Simulation summary

Task: estimate the DFT (r2SCAN) result for NiP₂ [Pnnm].
Answer: V/N 14 A^3/atom
Measurements on NiP2 (C2/c) find a volume of 14.59 Å³/atom (diffraction).

Task: estimate the OFR2 result for GaZn₂YMg [I4̄m2].
Answer: V/N 19 A^3/atom

Task: estimate the vdW-DF3-opt2 result for TaN [P-62m] (at 8 GPa).
Answer: V/N 11 A^3/atom
Experiment gives TaN (P-62m) at ambient pressure a volume of 11.34 Å³/atom (diffraction).

Task: estimate the BEEF-vdW result for ordered HgS₀.₂₅Se₀.₂₅Te₀.₅ [I4̄2m] (+2.4% uniaxial strain parallel to [110]).
Answer: V/N 34 A^3/atom

Q: What does DFT (r2SCAN) give for Ni₂Co₂Ru [R3̄m] (+1.6% biaxial strain parallel to (0001))?
A: The V/N is 12 A^3/atom.

Q: What does PET-OMat-S (machine-learned potential) give for NiRhMo [P6₃/mmc]?
A: The V/N is 14 A^3/atom.

Task: estimate the DFT-PBEsol result for PtAu₇ [Fm3̄m].
Answer: V/N 17 A^3/atom

Q: What does LAK give for L12 Pd₃Ti [Pm3̄m] (+1.5% uniaxial strain parallel to [111])?
A: The V/N is 16 A^3/atom.
As measured, unstrained Pd3Ti (Pm-3m) has a volume of 13.94 Å³/atom (diffraction).

Q: What does r²SCAN+rVV10+SOC give for Sn5ZnS3Se3 [R3]?
A: The V/N is 30 A^3/atom.

Q: What does hybrid DFT (HSE06) give for Al4AsS3 [I4/mmm] (+3.6% uniaxial strain along [001])?
A: The V/N is 17 A^3/atom.

Q: What does r²SCAN+rVV10 give for ordered Mg₀.₂Hg₀.₈Se₀.₂Te₀.₈ [Imm2] (under 4 GPa)?
A: The V/N is 31 A^3/atom.

Q: What does LDA+U give for CoCs₂S₂F [P3̄m1] (+2.25% uniaxial strain parallel to [0001])?
A: The V/N is 20 A^3/atom.

Task: estimate the DFT (r2SCAN) result for BaCu2Ga [R-3m].
Answer: V/N 22 A^3/atom

Task: estimate the hybrid DFT (HSE06) result for SrMn2Bi2 [P-3m1] (remark: not the ground state).
Answer: V/N 31 A^3/atom

Q: What does DFT (r2SCAN) give for Rh₂FeTa₃ [P4/mmm]?
A: The V/N is 15 A^3/atom.

Q: What does DFT-PBEsol give for HgAg₂GeS₂Se₂ [C2]?
A: The V/N is 24 A^3/atom.

Task: estimate the WC result for Sr3BiBr3 [Pm-3m].
Answer: V/N 37 A^3/atom

Task: estimate the PET-OMat-S (machine-learned potential) result for ordered Ba₀.₅Sr₀.₅Ga₂ [P6/mmm].
Answer: V/N 28 A^3/atom

Task: estimate the HSE12s+SOC result for ordered ScNbSn₀.₇₅Ge₀.₂₅ [I4mm].
Answer: V/N 21 A^3/atom

Q: What does B3LYP give for ordered LiIn₀.₅Ga₀.₅Se₂ [I4̄] (under 4.5 GPa)?
A: The V/N is 23 A^3/atom.

Task: estimate the hybrid DFT (HSE06) result for Ru₃Cr₅ [P4/mmm].
Answer: V/N 12 A^3/atom

Task: estimate the MACE-MPA-0 (machine-learned potential) result for 2H-NiBaO₃ (+0.75% biaxial strain parallel to (101̄0)).
Answer: V/N 14 A^3/atom
Measurements on unstrained NiBaO3 (P63/mmc) find a volume of 13.20 Å³/atom (diffraction).

Q: What does PET-MAD-S 1.6 (machine-learned potential) give for KRbH2F4 [I422] (at 8 GPa)?
A: The V/N is 12 A^3/atom.

Q: What does optB88-vdW give for ZnCuPdSr [R3m]?
A: The V/N is 22 A^3/atom.

Q: What does DFT-PBEsol give for ordered Hg₀.₂Zn₀.₈Te [I4̄m2] (under 6 GPa)?
A: The V/N is 26 A^3/atom.

Q: What does DFT-PBEsol give for TlRh₂CaSi [I4mm] (under 5 GPa)?
A: The V/N is 18 A^3/atom.

Task: estimate the DFT (r2SCAN) result for AgLaSrSe₃ [Cmcm].
Answer: V/N 28 A^3/atom

Task: estimate the PET-OMAD-S (machine-learned potential) result for SnCsSb [P3m1] (remark: doubtful: it relaxed to a cell whose proportions differ from the given one's by over 8%).
Answer: V/N 40 A^3/atom

Q: What does r²SCAN+SOC give for Mo₅Ti₃ [P4̄m2]?
A: The V/N is 16 A^3/atom.

Q: What does vdW-DF3-opt1 give for Cu₃PSe₄ [P4̄3m]?
A: The V/N is 20 A^3/atom.
In the lab, Cu3PSe4 (Pmn21) shows a volume of 20.39 Å³/atom (diffraction).

Task: estimate the DFT (LDA) result for ordered K₀.₅Na₀.₅MgAs [P4mm].
Answer: V/N 24 A^3/atom

Task: estimate the hybrid DFT (HSE06) result for TiNbWAl [Cmm2].
Answer: V/N 16 A^3/atom